DFT results

white tin (Sn), (110) face, 6.3-Å-thick slab | LDA | calculated electronic band gap: 0.0 eV; vs observed: bulk Sn (I41/amd): band gap 0 eV (a metal, no gap)
SnGeBi4Te8 (space group C2/m), sheet, 1 layer | HSE06 | calculated electronic band gap: 1.1 eV
CdS, film with its surfaces parallel to the (11-20) planes, approximately 8 Å thick, with Te on the outermost S sites | HSE03 | calculated electronic band gap: 2.6 eV
Y2S3 (space group Pbcn) | HSE06@PBE | calculated electronic band gap: 3.1 eV; vs observed: Y2S3 (monoclinic, P21/m): band gap 2.58 eV
NbWMo2S8 (space group P-6m2) | LDA | calculated electronic band gap: 0.0 eV
Ge2NCl (space group Pmn21), two-dimensional structure, 1-layer slab | LDA | calculated electronic band gap: 0.9 eV
CdSn2CuO4 (space group P4mm) | r2SCAN+D3(BJ) | calculated electronic band gap: 0.0 eV
InGaN2 (space group P-4m2) | HSE06 | calculated electronic band gap: 1.4 eV; vs observed: In0.5Ga0.5N (alloy, wurtzite, P63mc): band gap 1.75 eV (film, 295 K, optical absorption)
HfO2 (space group Pca21), (100) face, 7.8-Å-thick slab | HSE06@PBE | calculated electronic band gap: 5.9 eV; vs observed: bulk HfO2 (amorphous): band gap 5.7 eV (electron energy loss spectroscopy)
Te-I, (10-11) face, 11.6-Å-thick slab | GGA-PBEsol | calculated electronic band gap: 0.0 eV; vs observed: bulk Te (P3121): band gap 0.33 eV
RuNi2Si6 (space group I4/mmm), (100) surface, 7.8 Å film | GGA-PBEsol | calculated electronic band gap: 0.0 eV
wurtzite AlN (space group P63mc), (11-20) surface, 9.4 Å film | revPBE | calculated electronic band gap: 3.1 eV; vs observed: bulk AlN (2H, P63mc): band gap 6.2 eV (direct)